Calculated properties

PET-OMat-S (machine-learned potential) gives calcite-type VBO3 (space group R-3c) (+2.4% biaxial strain in the (0001) plane) an atomic volume of 9.6 Å^3/atom. In the lab, unstrained VBO3 (R-3c) shows a volume of 8.64 Å³/atom (diffraction).

SevenNet-l3i5 (machine-learned potential) predicts that half-Heusler TaFeSb has an atomic volume of 17.6 Å^3/atom.

GGA-PBEsol gives orthorhombic CoSb2 ((010) in-plane biaxial strain of -2%) an atomic volume of 19.0 Å^3/atom.

r²SCAN predicts that ZnIn2S4 (space group C2, No. 5) has an atomic volume of 24.2 Å^3/atom. In experiments on ZnIn2S4 (R3m), the volume is 22.90 Å³/atom (diffraction).

GGA-PBEsol predicts that Sc3Ta2N3O4 (space group I-4m2, No. 119) has an atomic volume of 12.2 Å^3/atom.

r²SCAN+rVV10 predicts that Y2Bi2NCl (space group P3m1) has an atomic volume of 24.5 Å^3/atom.

PET-OMat-S (machine-learned potential) predicts that TiAs (space group P63/mmc) (-1% biaxial strain in the (0001) plane) has an atomic volume of 17.3 Å^3/atom.

GGA-PBEsol gives ordered In0.2Ga0.8As (space group R3m, No. 160) (at a pressure of 4 GPa) an atomic volume of 22.5 Å^3/atom.

r²SCAN predicts that CdSc2SnO6 (space group P-6m2) has an atomic volume of 13.3 Å^3/atom.

GGA-PBEsol gives LaBi2O4Cl (space group P4/mmm, No. 123) an atomic volume of 17.4 Å^3/atom.

PW91 gives PbZn2PSb (space group P4mm, No. 99) an atomic volume of 25.9 Å^3/atom.

PET-OMAD-S (machine-learned potential) gives WSnO4 (space group Pnna) (+2% biaxial strain in the (100) plane) an atomic volume of 14.0 Å^3/atom. Measurements on unstrained WSnO4 (Pnna) find a volume of 13.65 Å³/atom (diffraction).